First-principles data

In experiments on S (Fddd), the band gap is 2.6 eV (300 K). S (space group Cmcm) was studied in MVS, where its theoretical band gap equals 1.71 eV. Within DFT (LDA), CaTlSeI (space group R3m, no. 160) is found to have a theoretical band gap of 1.94 eV. Within DFT-HSE06, HgGaAsS (space group R3m, no. 160) is found to have a theoretical band gap of 0.84 eV. In₂Ga₄AsN₃Sb₂ (space group P1, no. 1) was studied in DFT-HSE06, where its theoretical band gap equals 0.00 eV. Sr₂MnSO₆ (space group Fm3̄m, no. 225) was studied in PBEsol+DMFT (remark: not the ground state), where its theoretical band gap equals 2.83 eV. Within DFT (LDA), CsZn₄P₂As (space group P4/mmm, no. 123) is found to have a theoretical band gap of 0.00 eV. Be₂PbS₃ (space group P3̄m1, no. 164) was studied in DFT (LDA), where its theoretical band gap equals 0.00 eV. FeAuF₆ (space group R3̄, no. 148) (-1.6% equibiaxial strain in (101̄0)) was studied in DFT-HSE06, where its theoretical band gap equals 2.62 eV. Sc₃GaO (space group Pmmm, no. 47) was studied in DFT-PBEsol, where its theoretical band gap equals 0.00 eV. Experimentally, SnO2 (Pbcn) has a band gap of 3.74 eV (film, optical transmission). Within DFT-HSE06, columbite-type SnO₂ (+5.4% [010]/[100] shear strain) is found to have a theoretical band gap of 3.06 eV. CuZn2Si (space group Pmm2) (on the lattice of CuZn2Al) was studied in optB88-vdW, where its theoretical band gap equals 0.00 eV. FeAu (space group P4/nmm, no. 129) was studied in DFT-r2SCAN, where its theoretical band gap equals 0.00 eV. Cs₂Au₂Se₃S (space group Amm2, no. 38) was studied in DFT-HSE06, where its theoretical band gap equals 1.82 eV. HfPbSi₂O₈ (space group I4̄m2, no. 119) was studied in DFT-HSE06, where its theoretical band gap equals 3.13 eV. YCu₃B₂ (space group P6/mmm, no. 191) was studied in r²SCAN-L, where its theoretical band gap equals 0.00 eV. Within DFT-r2SCAN, Rb₂SnGeSbBi (space group Cm, no. 8) is found to have a theoretical band gap of 0.19 eV.